Simulation summary

When ScCu5 (P6/mmm) is calculated with PET-MAD-S 1.6 (machine-learned potential), the shear modulus (Hill average) is 54.32 GPa, the Young's modulus (Hill average) is 140.5 GPa, the elastic constant C11 is 183.6 GPa, the elastic constant C12 is 78.05 GPa, the elastic constant C13 is 71.72 GPa and the elastic constant C33 is 211.6 GPa. We ran HSE06 on the Sc6Sn2O(111) surface (Fm-3m) (film 15.3 angstroms in thickness) and found that its density of states within about 0.2 eV of the Fermi level is 0.964 states/eV per atom. When Mg2ZnCdS4 (Cm) is calculated with PBEsol+D3(BJ), the mean electron mass is 0.20 m_e. When the point defect Sn_V in V2NAs (P6_3/mmc) (sublattice concentration 1/16) is calculated with HSE06, the density of states within about 0.4 eV of the Fermi level is 0.476 states/eV per atom. When Sb substituting for Cr in BaCrS3 (P63/mmc) (1 in 6) is calculated with HSE06, the density of states within about 0.4 eV of the Fermi level is 0.113 states/eV per atom, the spin polarisation near the Fermi level is 69.35 %, the net spin moment of the cell is 11.01 μB and the largest spin moment on one atom is 2.725 μB. We ran PET-OMAD-S (machine-learned potential) on the point defect Sb_Sn in SnSi5C6 (P-4m2) (sublattice concentration 1/4) and found that its substitution energy is 0.6 eV. We ran HSE06 on the point defect Hg_Al (4-fold site) in RuPtAl4 (R-3m) (sublattice concentration 1/16) (remark: doubtful: it includes the strain energy of another functional's geometry) and found that its substitution energy is 1.7 eV. Measurements on UAsS (P4/nmm) find a volume of 20.41 Å³/atom (diffraction). When UAsS (I4/mmm) is calculated with r2SCAN (remark: doubtful), the volume is 21 Å³/atom. When Ti6As2O (C2/m) is calculated with MACE-MPA-0 (machine-learned potential), the energy of formation is -1.2 eV/atom. When Nb substituting for Mo (site 1 of 2) in WMoS4 (Cm) (1 in 6) is calculated with r²SCAN+D3(BJ), the lattice constant a is 5.521 Å, the lattice constant b is 3.187 Å, the lattice constant c is 24.45 Å, the mean distance from the doped site to its 6 nearest neighbours is 2.436 Å and the change in volume per atom is -0.138 %. We ran r²SCAN+D3(BJ)-ATM on the point defect V_Ga^{0} (next to 6 Cu, 7 Ga and 1 Sc) in ScCu5Ga7 (C2) (supercell size: 26 atoms, reference: pure elements) (remark: doubtful: it includes the strain energy of another functional's geometry) and found that its defect formation energy is 1.3 eV. We ran vdW-DF-cx on KTlCdSnTe4 (I222) (remark: doubtful: it includes the strain energy of another functional's geometry) and found that its energy of formation is -0.5 eV/atom. We ran HSE06 on the (001) surface of Pd5AuAl6 (P2/m) (19.5 Å film) (remark: doubtful: it includes the strain energy of another functional's geometry) and found that its surface energy is 1.3 J/m2. When the (111) surface of MnIr3 (Pm-3m) (4.4 Å film) is calculated with r²SCAN+SOC, the work function is 4.9 eV. When the point defect Cu_Se^{0} in KCuSe (P6_3/mmc) (supercell size: 24 atoms, reference: pure elements) is calculated with HSE06 (remark: doubtful: it includes the strain energy of another functional's geometry), the defect formation energy is 4.5 eV. We ran optB88-vdW on Hf4Ir3Cu (I4/mmm) and found that its density of states within about 0.4 eV of the Fermi level is 0.583 states/eV per atom. When TiV3N2 (Imma) is calculated with r2SCAN, the density of states within about 0.4 eV of the Fermi level is 0.799 states/eV per atom. We ran HSE06 on a (11-20) thin film of VGaO2 (about 8 Å thick, orientation given in the ordered crystal's axes, with indium in place of the outermost gallium) (remark: doubtful) and found that its largest spin moment on one atom is 1.574 μB. We ran r2SCAN on a (110) thin film of Rb2MnCu2Te4 (about 8 Å thick, orientation given in the ordered crystal's axes, with selenium in place of the outermost tellurium) and found that its net moment is 0.3 μB/atom. When the point defect Te_Sb in Cs2AuSb (Cmcm) (sublattice concentration 1/8) is calculated with PBEsol, the substitution energy is -0.1 eV. In experiments on undoped Ca2SnO4 (Pbam), the band gap is 5.05 eV. We ran HSE06 on the point defect Sr_Ca in Ca2SnO4 (Pbam) (sublattice concentration 1/8) and found that its calculated widest gap near the Fermi level is 4.446 eV and its calculated gap between filled and empty levels is 4.446 eV. When the point defect Ag_Pd in Fe3PtPdNi3 (P4mm) (sublattice concentration 1/4) is calculated with HSE06, the density of states within about 0.4 eV of the Fermi level is 0.373 states/eV per atom, the spin polarisation near the Fermi level is -56.17 %, the net spin moment of the cell is 50.43 μB and the largest spin moment on one atom is 3.478 μB. When Mn2Cu2N (P4/mmm) is calculated with PBEsol, the net moment is 1.2 μB/atom. We ran PBEsol on HgMg2CdTe4 (Cm) and found that its lattice constant a is 7.939 Å, its lattice constant b is 4.593 Å, its lattice constant c is 15.11 Å, its density is 5.341 g/cm³, its mean distance to the nearest neighbour is 2.796 Å and its mean distance from Cd to its 4 nearest neighbours is 2.815 Å.